Simulation summary

RuCoAl4 (R-3m), (11-20) surface, 6.1 Å film by MS2 => near-Fermi-level density of states (DOS, window half-width ≈ 0.2 eV) 0.499 states/eV per atom
Cs2Tl2Cl3F3 (R3m), neutral Tl vacancy (site 2 of 2), 30-atom cell by DFT (PBE) (remark: doubtful: the moment doesn't fit the electron count, so bands are partly filled on this k-mesh) => total spin magnetic moment of the cell 0.778 μ_B, largest single-site spin moment (m_max) 0.163 μ_B
HfOs (R3̄m), neutral Va_Hf, under +2% of biaxial strain in the (111) plane, 32-atom cell, Hf-rich by PET-OMat-S (machine-learned potential) => formation enthalpy 5.19 eV
moncheite (PtTe₂), (112̄0) slab, 10.1 Å film by DFT (PBE) => near-Fermi-level density of states (DOS, window half-width ≈ 0.2 eV) 0.466 states/eV per atom
CdI₂, 2D slab, under +2.25% of biaxial strain in its plane by r2SCAN meta-GGA => electron affinity (EA) 3.77 eV
MnS (R-3m), O substituting for S, 1 in 14 by DFT (PBEsol) => cell length a 3.544 Å, cell parameter along the c axis 8.554 Å, average of the 6 shortest interatomic distances from the doping site 2.240 Å, relative change in mean atomic volume -2.760 %
Tl3AsSe3 (R3m), P substituting for Se, 1 in 12 by r2SCAN meta-GGA => calculated maximum gap around the Fermi energy 0.590 eV, calculated electronic gap between occupied and empty levels 0.200 eV [measured: undoped Tl3AsSe3 (R3m): band gap 1.3 eV]
rutile WO₂(100) slab (P4₂/mnm), 7.4 Å film by DFT-LDA => mean nearest-neighbor separation 1.930 Å, separation of the film's two opposite outermost atomic planes 7.550 Å, shortest interatomic distance d_min 1.886 Å
TiTaAl₂ (Pmmm), Hf_Ta, 1 in 8 by DFT (PBE) (remark: doubtful: it includes the strain energy of another functional's geometry) => substitution energy -0.24 eV
PdNiGe₂, thin film exposing the (100) face, about 9 Å thick (on the ordered crystal's own axes) by DFT-LDA => workfunction 4.90 eV
MgSiTe3 (R3m), sheet, 1 layer by PET-OMat-S (machine-learned potential) (remark: doubtful: it includes the strain energy of another functional's geometry) => formation energy per atom -0.19 eV per atom
PtPd(100) slab (C2/m), 9.1 Å film by DFT (PBE) => calculated band-gap energy 0.00 eV
IrCo2Al (Immm), (010) surface, 4.1 Å film by DFT (PBE) => calculated band-gap energy 0.00 eV
Ti₄Nb₂C₃N₃ (Pm), W_Ti (site 4 of 4), 12.5% W by DFT (PBEsol) => near-Fermi-level density of states (DOS, window half-width ≈ 0.4 eV) 0.345 states/eV per atom
AlCl₃ (C2/m) by PBE+D3(BJ) => volume per atom 22.3 Å³ per atom [measured: volume 22.09 Å³/atom (diffraction)]
ZrTiSi₄(110) slab (F222), 4.3 Å film by DFT (PBE) (remark: doubtful: the cells may differ in a second way, such as a distortion that only some of them made, so their differences needn't come from the stated change) => near-Fermi-level density of states (DOS, window half-width ≈ 0.2 eV) 0.459 states/eV per atom